* KPdF3 (R-3c): r2SCAN meta-GGA formation energy -2.1 eV/atom
* BiNa2K (Fm-3m): r²SCAN+rVV10 formation energy -0.5 eV/atom
* zinc-blende GaSb (F-43m): r²SCAN+rVV10 formation energy -0.2 eV/atom [measured: formation enthalpy = -41.9 kJ/mol]
* ordered Ga0.5Al0.5N (P3m1): r2SCAN meta-GGA formation energy -1.1 eV/atom
* CuPt-ordered InGaP2 (R3m): r2SCAN meta-GGA formation energy -0.4 eV/atom
* MgEu2H6 (P-3m1): r2SCAN meta-GGA formation energy -0.5 eV/atom
* RbNa2Bi (Fm-3m): r²SCAN+rVV10 formation energy -0.5 eV/atom
* cubic strontium molybdate(IV) (Pm-3m): r2SCAN meta-GGA formation energy -2.6 eV/atom [measured: formation enthalpy = -1280 kJ/mol]
* BiPb2 (Immm): r2SCAN meta-GGA formation energy 0.1 eV/atom